Calculated properties

[PBEsol] Ti2Ta2C3 [C2/m]: calculated band gap Eg = 0.00 eV
[GW (G₀W₀@r²SCAN)] SrCaO2 [R-3m], 1/1 SL: calculated band gap Eg = 5.41 eV
[HSE06] hcp niobium metal: calculated band gap Eg = 0.00 eV [lab value: Nb (phase not stated): band gap = 0 eV (a metal, no gap)]
[r²SCAN+D3(BJ)] BaSrAt4 [P-3m1], 2/2 SL: calculated band gap Eg = 3.39 eV
[PBEsol] CsKCeI5Br [Cm], 1 + 1 superlattice: calculated band gap Eg = 0.80 eV
[M08-HX] BaCaPb [Pnma]: calculated band gap Eg = 2.54 eV
[HSE03] zinc carbodiimide [R-3m]: calculated band gap Eg = 3.17 eV [lab value: ZnCN2 (I-42d): band gap = 4.32 eV (indirect gap)]
[HSEsol+SOC] Ba2Mg4Au2ZnCd [P4mm], 2/2 SL: calculated band gap Eg = 0.00 eV
[r2SCAN] HfZrFe7 [Cm], 1 + 1 superlattice: calculated band gap Eg = 0.00 eV
[PBEsol] VW2Si3C6 [P3m1]: calculated band gap Eg = 0.00 eV
[r2SCAN] rock salt hafnium mononitride [Fm-3m]: calculated band gap Eg = 0.00 eV [lab value: band gap = 0 eV (a metal, no gap)]
[evGW@r²SCAN] PNBrCl [Cm], 1/1 SL: calculated band gap Eg = 7.65 eV
[HSE06] Bi2TaVO8 [I-4m2], 1/1 SL: calculated band gap Eg = 4.08 eV
[PBEsol] strontium metagermanate [Pm-3m] (remark: doubtful: two programs disagree under PBEsol): calculated band gap Eg = 0.18 eV [lab value: band gap = 2.7 eV (cubic perovskite)]
[HISS] Sc3Ru2Fe [Cmmm]: calculated band gap Eg = 0.00 eV
[r2SCAN] Rh3Ni [Pm-3m]: calculated band gap Eg = 0.00 eV
[evGW0@PBEsol] Y2CS [R3m]: calculated band gap Eg = 0.83 eV
[HSE06] Ca2Sn4Se3S3 [P2/c], 2 + 2 superlattice: calculated band gap Eg = 0.80 eV
[revTPSS] Sn2MoWO8 [Imm2], 1 + 1 superlattice: calculated band gap Eg = 0.00 eV
[HSE06] SnZnTeSe [P3m1]: calculated band gap Eg = 0.90 eV
[HSE06] Fe6AlGa [Pmmn], 2/2 SL: calculated band gap Eg = 0.00 eV
[LDA (VWN)] HfSSe, sheet, two layers, parallel, Se over S: calculated band gap Eg = 0.60 eV
[r²SCAN+D3(BJ)] B1 zinc(II) sulfide (remark: doubtful: the gap is so narrow that the bands may be crossed or inverted): calculated band gap Eg = 0.12 eV [lab value: ZnS (sphalerite, F-43m): band gap = 3.8 eV (p-type)]
[MS-PBEl] ceria (CeO2) [Fm-3m]: calculated band gap Eg = 2.08 eV [lab value: band gap = 3.15 eV]